First-principles data

| Formula | Space group | Method | Remark | Volume [Å³ per atom] | experimental value |
|---|---|---|---|---|---|
| triclinic Mg$_{3}$ZnBi$_{2}$Sb$_{2}$N$_{8}$ | #1 | MACE-MPA-0+D3(BJ) (machine-learned potential) | doubtful: it relaxed to a cell whose proportions differ from the given one's by over 8% | 14.9 | - |
| monoclinic Sc$_{3}$Mn$_{2}$IrSn$_{2}$Ge | #6 | N12 | - | 17.6 | - |
| orthorhombic RaMg$_{2}$S$_{3}$ | #71 | PET-MAD-S 1.6 (machine-learned potential) | - | 24.1 | - |
| CrRuO4 | Cmmm, #65 | MACE-MPA-0 (machine-learned potential) | - | 10.7 | - |
| rhombohedral Ti$_{2}$TaMo$_{2}$ | #166 | SCAN+rVV10 | - | 16.1 | - |
| Zr2Ti2VN5 | I4mm | PET-OMat-S (machine-learned potential) | - | 10.7 | - |
| monoclinic Sb$_{4}$Sc$_{3}$BiSe$_{6}$Te$_{6}$ | #6 | r²SCAN+D3(BJ) | - | 28.7 | - |
| tetragonal MgCe$_{2}$Ni$_{2}$ | #127 | DFT (PBEsol) | - | 19.6 | - |
| hexagonal HfAuAl | #187 | r2SCAN meta-GGA | - | 17.9 | - |
| rhombohedral TiCu$_{2}$Al$_{4}$ | #160 | PET-OMAD-S (machine-learned potential) | - | 14.7 | - |
| alpha-CaAlF$_{5}$ | - | HSE06 hybrid DFT | - | 13.3 | volume = 13.09 Å³/atom (diffraction) |
| orthorhombic Al$_{3}$GaN$_{2}$PSb | #38 | PET-OMat-S (machine-learned potential) | - | 16.8 | - |
| monoclinic In$_{2}$S$_{3}$ | #9 | PET-OMat-S+D3(BJ) (machine-learned potential) | - | 25.2 | In2S3 (R-3c): volume = 21.83 Å³/atom (diffraction) |
| triclinic Zn$_{3}$Sb$_{2}$ | #2 | DFT (PBEsol) | - | 24.3 | - |
| CaMg2Cu2 | Cmc21 | PET-OMAD-S (machine-learned potential) | - | 20.2 | - |
| monoclinic BaW$_{2}$O$_{6}$ | #12 | r2SCAN meta-GGA | - | 15.2 | - |
| BaY4In5 | P4/mmm | r2SCAN meta-GGA | - | 28.5 | - |
| tetragonal AgGa$_{2}$AsSe$_{2}$ | #119 | DFT (PBEsol) | - | 23.8 | - |
| trigonal TiNb$_{2}$Ru$_{3}$ | #164 | PET-OMAD-S (machine-learned potential) | - | 15.0 | - |
| monoclinic AuIn | #11 | PET-OMat-S (machine-learned potential) | - | 21.8 | - |
| monoclinic Si$_{5}$GeC$_{2}$Sn$_{2}$ | #8 | DFT (PBEsol) | - | 18.3 | - |
| ScAgSnS3 | Cmcm | DFT (PBEsol) | - | 21.5 | - |
| orthorhombic NaLiRa$_{2}$Ag$_{2}$As$_{4}$ | #21 | PET-MAD-S 1.6 (machine-learned potential) | - | 24.8 | - |
| tetragonal La$_{4}$AlIn$_{3}$O$_{4}$ | #107 | r2SCAN meta-GGA | - | 23.5 | - |
| LuScO3 | Pnma | r²SCAN+rVV10 | - | 11.8 | - |
| tetragonal CuO | #87 | DFT (PBEsol) | - | 11.3 | CuO (C2/c): volume = 10.13 Å³/atom (diffraction) |
| LiCl2 | P-1 | DFT (PBEsol) | - | 22.6 | - |
| orthorhombic HfCoSi | #62 | r²SCAN+rVV10 | - | 14.1 | - |
| Sc4IrCo2 | R-3m | PET-OMat-S (machine-learned potential) | - | 17.7 | - |
| VMo3 | Immm | r²SCAN+SOC | - | 15.0 | - |
| Cs2K2Ta3BiO12 | Fmmm | DFT (PBEsol) | - | 13.7 | - |
| Sr2SH2 | P-3m1 | r2SCAN meta-GGA | - | 21.2 | - |